First-principles data

Q: What does hybrid DFT (HSE06) give for NaInCl4 (I-4)?
A: The calculated E_g is 5.15 eV.

Q: What does DFT (PBEsol) give for ordered Mg0.5Zn1.5YSi2 (Fmmm)?
A: The enthalpy of formation is -0.39 eV per atom.

Q: What does DFT (r2SCAN) give for ZnMn3Te4 (R3m) (remark: not the ground state)?
A: The m_h* (harmonic average over directions) is 0.254 m₀ and the highest spin magnetic moment among all atomic sites is 4.630 Bohr magnetons.

Q: What does DFT (r2SCAN) give for 1T-PdTe2 (-1.5% [0001] uniaxial strain)?
A: The average strain perpendicular to the loading direction is 0.301 %.

Q: What does hybrid DFT (HSE06) give for V2Ru3Ir3 (P-6m2) (remark: doubtful: it includes the strain energy of another functional's geometry)?
A: The enthalpy of formation is -0.39 eV per atom.

Task: estimate the PET-OMAD-S (machine-learned potential) result for Rb3NaAuICl2 (Pm) (remark: without LO-TO splitting).
Answer: highest Γ-point phonon frequency 147 1/cm

Task: estimate the DFT (PBEsol) result for smithsonite (ZnCO3) (R-3c) (at 4.5 GPa).
Answer: lowest ω_opt(Γ) (< 0 if imaginary) 147.4 1/cm, average κ_L at room temperature 7.075 W/m-K, 300 K lattice thermal conductivity (LTC) transverse to the c axis 6.893 W/m-K, phonon thermal conductivity along the c-axis at room temperature 7.440 W/m-K and mean phonon thermal conductivity κ_ph at room temperature, excluding phonon-isotope scattering 7.204 W/m-K
In the lab, ZnCO3 (R-3c) shows a thermal conductivity of 3.31 W/(m K) (polycrystal, 99% dense, 308 K, measured on a machined disk). In the lab, ZnCO3 (smithsonite, R-3c) at ambient pressure shows a thermal conductivity of 2.56 W/(m K) (298 K).

Q: What does HISS give for Sr2CN2F2 (P-3m1) (+0.5% [1-100] uniaxial strain) (remark: without LO-TO splitting)?
A: The highest Γ-point phonon frequency is 2202 1/cm.